Simulation summary

PET-OMAD-S (machine-learned potential) run on Sr3CaSi8 (C222) finished: G_VRH = 38.64 GPa, VRH Young's modulus = 94.62 GPa, ω_max(Γ) of the simulation cell = 452.2 1/cm, enthalpy of mixing ΔH_mix from the I41/amd end members SrSi2 and CaSi2 = 3.567 meV per atom, ν_H = 0.225, longitudinal sound speed in the polycrystalline material = 5.661 km/s
PBE run on rhombohedral As1 Br1 Cr1 (R3m), neutral As-on-Br antisite (site 1 of 2), simulation box of 24 atoms (remark: doubtful: the moment doesn't fit the electron count, so bands are partly filled on this k-mesh) finished: net spin magnetization integrated over the cell = 15.63 μB, maximum spin magnetic moment on a single atom = 2.579 μB
MACE-MPA-0 (machine-learned potential) run on fergusonite YNbO4 (C2/c) finished: ΔE_f = -3.27 eV atom⁻¹
LDA run on half-Heusler LuPtBi(110) surface, 11.5 Å slab finished: electron work function = 4.08 eV
rev-vdW-DF2 run on rhombohedral C1 Ge1 Si2 (R3m) (remark: doubtful) finished: density of electronic states g(E) within roughly 0.4 eV on either side of the Fermi level = 0.178 states/eV per atom
PBEsol run on cubic I1 Na1 (Fm-3m), Te substitutional on I, 25% Te-doped finished: calculated largest spacing between adjacent energy levels near the Fermi level = 2.902 eV, calculated HOMO-LUMO energy gap ΔE_HL = 0.000 eV; vs lab value: undoped I1 Na1 (Fm-3m): band gap = 5.9 eV (at an uncertain temperature)
vdW-DF-cx run on tetragonal Fe1 Li1 P1 (P4/nmm), Co substitutional on Fe, 1/8 substitution (remark: doubtful: it includes the strain energy of another functional's geometry) finished: substitutional energy = -0.30 eV
HSE06@PBE run on orthorhombic O4 Pb1 Si1 (Pmn21) finished: calculated direct band gap = 1.596 eV
PBEsol run on cubic Ba1 La1 Mg4 (F-43m), neutral native La interstitial, simulation box of 24 atoms finished: density of electronic states g(E) within roughly 0.4 eV on either side of the Fermi level = 0.862 states/eV per atom
LAK run on monoclinic Cs1 O2 Sb1(001) surface (C2/c), 7.1 Å slab finished: electron affinity χ = 1.69 eV
RPBE run on Ge2Sn3Si3 (R3m) (remark: doubtful: it includes the strain energy of another functional's geometry) finished: enthalpy of mixing ΔH_mix from the R3m end members GeSi3 and GeSn3 = 92.00 meV per atom
PBEsol run on In4Br3Cl, sheet finished: calculated band gap E_g = 2.09 eV
MACE-MPA-0+D3(BJ) (machine-learned potential) run on Mg2SiO4 (Pbam), neutral O vacancy (3-fold site), 28-atom cell, from the pure elements finished: formation energy = 7.61 eV
rVV10 run on w-AlN(10-10) surface, 8.1 Å slab finished: electron affinity χ = 3.34 eV; vs lab value: AlN (P63mc): electron affinity = 1.9 eV
HSEsol run on tetragonal Ba1 H4 Sr1 (P4/mmm) finished: calculated direct band gap = 1.706 eV
PBEsol run on wurtzite InN(10-10) surface (P63mc), 6.1 Å slab finished: electron affinity χ = 4.62 eV; vs lab value: InN (P63mc): electron affinity = 5.7 eV
PBE run on ScAl3N4 (Pm-3m), neutral Al-on-Sc antisite, 32-atom cell, from the pure elements (remark: doubtful: it includes the strain energy of another functional's geometry) finished: formation energy = -0.09 eV
LDA run on Janus SnSSe (P3m1), two-dimensional (2D) nanosheet, 2 monolayers (remark: doubtful) finished: electron affinity χ = 5.72 eV
BLYP run on Ga2PSb (P3m1), Pb substituting for Ga (next to 3 P and 1 Sb), 1 in 18 (remark: doubtful: it includes the strain energy of another functional's geometry) finished: substitutional energy = 0.95 eV
PBEsol run on orthorhombic N8 Nb7 Ti1 (Pmm2) finished: ΔE_f = -1.43 eV atom⁻¹
r2SCAN run on trigonal Ge1 Pb1 Si4 (P3m1), neutral missing Si atom (site 1 of 4), 24-atom supercell, elemental reference states finished: formation energy = 2.49 eV
PET-MAD-S 1.6 (machine-learned potential) run on TiWCN (P3m1) finished: lowest q = 0 optical phonon frequency ν_opt (minus sign if imaginary) = 203.9 1/cm
PBE run on rhombohedral Al3 Ga1 P2 Sb2 (R3m) finished: incompressibility = 59 GPa
r2SCAN+rVV10 run on FeB-type HfSi(100) surface, 6.9 Å slab finished: density of electronic states g(E) within roughly 0.2 eV on either side of the Fermi level = 0.407 states/eV per atom
HSEsol run on Bi1 Sb1 Se3, two-dimensional (2D) nanosheet finished: calculated largest spacing between adjacent energy levels near the Fermi level = 1.153 eV, calculated HOMO-LUMO energy gap ΔE_HL = 1.153 eV
PBE+D3(BJ) run on WSTe (R3m), sheet, 2 layers finished: cleavage energy = 0.80 J/m^2
PBEsol run on RuCuAl4 (R-3m) finished: V/N = 16.3 Å³ per atom
LAK run on inverse Heusler Mn2CoSi finished: density of electronic states g(E) within roughly 0.4 eV on either side of the Fermi level = 0.717 states/eV per atom, maximum spin magnetic moment on a single atom = 3.358 μB
PBEsol run on orthorhombic Hf3 P2(010) surface (Pnma), 5.3 Å slab finished: mean nearest-neighbor separation = 2.570 angstrom, slab thickness between the outermost nuclei = 3.890 angstrom, minimum interatomic distance = 2.550 angstrom
r2SCAN run on Al1 Ga1 In4 Se3 Te3, two-dimensional (2D) nanosheet finished: mean nearest-neighbor separation = 2.591 angstrom, geometric thickness (center to center of the outermost atoms) = 5.485 angstrom, cell length a = 7.106 angstrom, unit-cell parameter b = 12.32 angstrom, mean interatomic distance between indium and its 4 nearest neighbouring atoms = 2.753 angstrom, mean interatomic distance between aluminum and its 4 nearest neighbouring atoms = 2.577 angstrom
PBE0@PBE run on monoclinic Ge1 N4 Si2(010) surface (P21/m), 7.5 Å slab finished: ionization potential (IP) = 7.09 eV
PBEsol run on Al1 Co2 Ga1, (110) surface slab, thickness ~8 Å, Sn replacing the outermost Al atoms finished: density of electronic states g(E) within roughly 0.2 eV on either side of the Fermi level = 0.571 states/eV per atom